DFT results

Formula & Space group & System & Method & Remark & E$_{form}$ [eV per atom] & expt. \\
\hline
Bi$_{2}$MoO$_{6}$ & Pca2$_{1}$ & - & DFT-r2SCAN & - & -1.75 & - \\
Ta0.722Mo0.278Si2 & P6222 & random alloy & DFT-r2SCAN & Its Ta was calculated without spin, though such an ion may have a moment. In our three tests the state with spin was the lower, so these values may be a wrong state's & -0.45 & - \\
cubic scandium(III) oxide & - & - & DFT-r2SCAN & - & -3.86 & formation enthalpy -1906.7 kJ/mol (298 K) \\
BaMo0.25Zr0.75O3 & Pm-3m & random alloy & r2SCAN+U & - & -3.42 & - \\
Ga$_{x}$Al$_{1-x}$Sb (x = 0.889) & F-43m & chemically disordered alloy & r2SCAN+rVV10 & - & -0.21 & - \\
Sr$_{2}$Ti$_{6}$O$_{13}$ & C2/m & - & r2SCAN+U & - & -3.33 & - \\
BaCuSi & P4/nmm & - & r2SCAN+rVV10 & - & -0.32 & - \\
BiSb$_{3}$GeTe$_{7}$ & P-3m1 & chemically disordered alloy & r2SCAN+rVV10 & - & -0.14 & - \\
GeS0.75Se0.25 & Pnma & random alloy & r2SCAN+rVV10 & - & -0.26 & - \\
(Cr$_{x}$Nb$_{1-x}$)$_{2}$GaC (x = 0.75) & P6$_{3}$/mmc & chemically disordered alloy & DFT-r2SCAN & - & -0.19 & - \\
La$_{2}$SiBr$_{2}$ & P-3m1 & - & r2SCAN+rVV10 & - & -1.63 & - \\
ZrVP & Pnma & - & DFT-r2SCAN & - & -1.22 & - \\
CuGa0.375B0.625Se2 & I-42d & random alloy & DFT-r2SCAN & - & -0.31 & - \\
AuSb$_{2}$S$_{2}$ & P2$_{1}$/m & - & r2SCAN+rVV10 & - & -0.11 & - \\
CaTb$_{5}$Al$_{3}$ & P6$_{3}$/mcm & - & DFT-r2SCAN & - & -0.32 & - \\
D024 HfPd$_{3}$ & P6$_{3}$/mmc & - & DFT-r2SCAN & - & -0.88 & formation enthalpy -354 kJ/mol \\
NbNiP & Pnma & - & DFT-r2SCAN & - & -0.91 & - \\
PbO & P63mc & - & r2SCAN+rVV10 & - & -1.19 & PbO (phase not stated): formation enthalpy -217.86 kJ/mol (298 K) \\
double perovskite barium manganese tungstate & Fm-3m & - & r2SCAN+U & - & -2.79 & - \\
Mn$_{x}$Ti$_{1-x}$B (x = 0.5) & Pnma & chemically disordered alloy & DFT-r2SCAN & - & -0.64 & - \\
La3P2 & R-3m & - & r2SCAN+rVV10 & - & -1.43 & - \\
AlSiP$_{3}$ & Pnma & - & DFT-r2SCAN & - & -0.38 & - \\
Pt$_{x}$Ag$_{1-x}$S (x = 0.633) & P4$_{2}$/mmc & chemically disordered alloy & DFT-r2SCAN & - & -0.34 & - \\
LaV$_{x}$Rh$_{1-x}$O$_{3}$ (x = 0.75) & P2$_{1}$/c & chemically disordered alloy & r2SCAN+U & - & -3.07 & - \\
Ba$_{6}$Pd$_{2}$Ga & Fmmm & - & r2SCAN+rVV10 & - & -0.34 & - \\
NpP & Fm-3m & - & DFT-r2SCAN & - & -1.49 & - \\